First-principles data

Q: What does PBE give for Hf3Rh3Si2Ge (space group P-6) (remark: doubtful: the cell and its end members may not have kept one structure)?
A: The energy of mixing from HfRhGe and HfRhSi in the P-62m structure is -8.895 meV/atom.

Q: What does LDA give for AlBN2 (space group Cm) (remark: doubtful)?
A: The hole mass (harmonic mean over directions) is 0.943 m_e.

In the lab, bulk MgSiO3 (enstatite, Pbca) shows a band gap of 8.8 eV (300 K, normal-incidence specular reflectance).
Task: estimate the HSE06@PBE result for the MgSiO₃ (100) surface (space group C2/m, #12) (10.4 Å film).
Answer: calculated smallest direct gap 4.867 eV

Task: estimate the LDA result for a B dopant on a Si site (site 3 of 3) in Sn₂Si₅Ge₇ (space group Cm, #8) (1 in 10) (remark: doubtful: it includes the strain energy of another functional's geometry).
Answer: substitution energy 1.07 eV

Q: What does LDA give for a Cl dopant on a Se site (next to 3 Hf) in SnHfSe₄ (space group P-3m1, #164) (1 in 16) (remark: doubtful)?
A: The net spin moment of the cell is 0.001 μB and the largest spin moment on one atom is 0.000 μB.

Q: What does HSE06 give for TaNa₂AsO₆ (space group R-3, #148)?
A: The calculated band gap is 3.98 eV.

Task: estimate the RPBE result for neutral antisite Ge on the Si sublattice (site 2 of 8) in GeSi₂ (space group Cm, #8) (24-atom cell).
Answer: calculated widest gap near the Fermi level 0.577 eV and calculated gap between filled and empty levels 0.577 eV

Q: What does rev-vdW-DF2 give for an atomically thin sheet of ordered WS₁.₅Se₀.₅ (space group Cm, #8) (1 layer)?
A: The formation energy is -0.84 eV/atom.

Task: estimate the LDA result for NbTa₂CN₂ (space group Amm2, #38).
Answer: density of states within about 0.4 eV of the Fermi level 0.235 states/eV per atom

Task: estimate the r2SCAN result for the CrMo₃N₄ (11-20) surface (space group P-6m2, #187) (4.2 Å film) (remark: doubtful).
Answer: density of states within about 0.2 eV of the Fermi level 0.435 states/eV per atom

Experiment gives Mg0.5Zn0.5O (alloy, P63mc) a band gap of 4.5 eV (film).
Q: What does HSE06 give for the ordered Mg₀.₅Zn₀.₅O (110) surface (space group P4/mmm, #123) (4.3 Å film)?
A: The calculated smallest direct gap is 3.971 eV.

As measured, HgSe (F-43m) has an ionisation energy of 5.8 eV (photoelectric threshold).
Q: What does PBEsol give for the wurtzite HgSe (11-20) surface (space group P6₃mc, #186) (4.3 Å film)?
A: The ionization energy is 5.45 eV.